DFT (PBEsol) run on PtGa (Pm-3m) finished: calculated band gap = 0.00 eV [expt.: PtGa (B20, P213): band gap = 0 eV (a metal, no gap)]
WC run on SrAu₂Ga (R3̄m) finished: calculated band gap = 0.00 eV
AM05 run on L1₂-ordered Pt₃Ag finished: density of states within about 0.2 eV of the Fermi level = 0.870 states/eV per atom
HISS run on RaS₂ (C2/c), biaxial ε_∥ = +0.8%, (001) plane (remark: without LO-TO splitting) finished: highest zone-center phonon frequency = 517 cm⁻¹
DFT (r2SCAN) run on SrGeF₆ (Fm3̄m), biaxial ε_∥ = +1.2%, (111) plane finished: volume = 18.7 Å³ per atom
DFT (PBEsol) run on In₄AsBi₃ (P4̄3m) finished: volume = 35.3 Å³ per atom
DFT (PBEsol) run on CaTiN₂ (R3̄m) finished: bulk modulus = 192 GPa
hybrid DFT (HSE06) run on Ti₃Pt₃Sn₂Si (P3m1) finished: calculated band gap = 1.35 eV
vdW-DF3-opt1 run on Y2GeSi2 (Immm) finished: formation energy = -0.76 eV per atom
PET-OMat-S (machine-learned potential) run on TiSi₅C₆ (P3m1) finished: volume = 11.0 Å³ per atom
DFT (PBEsol) run on Zr₃PdCu₂Al₃ (P6̄2m) finished: calculated band gap = 0.00 eV
r²SCAN-L run on CoB (Cmcm) finished: volume = 7.7 Å³ per atom [expt.: CoB (Pnma): volume = 7.86 Å³/atom (diffraction)]
DFT (r2SCAN) run on Si₅C (P6̄m2), uniaxially strained by -1% along [11̄00] finished: volume = 16.6 Å³ per atom
optPBE-vdW run on LaYAg2 (P4/mmm) finished: volume = 26.1 Å³ per atom
PET-MAD-S 1.6+D3(BJ) (machine-learned potential) run on In4AlAsBi4 (R3m) (remark: without LO-TO splitting) finished: highest zone-center phonon frequency = 289 cm⁻¹
DFT (PBEsol) run on BeCdHgSe3 (Cm) (remark: without LO-TO splitting) finished: highest zone-center phonon frequency = 486 cm⁻¹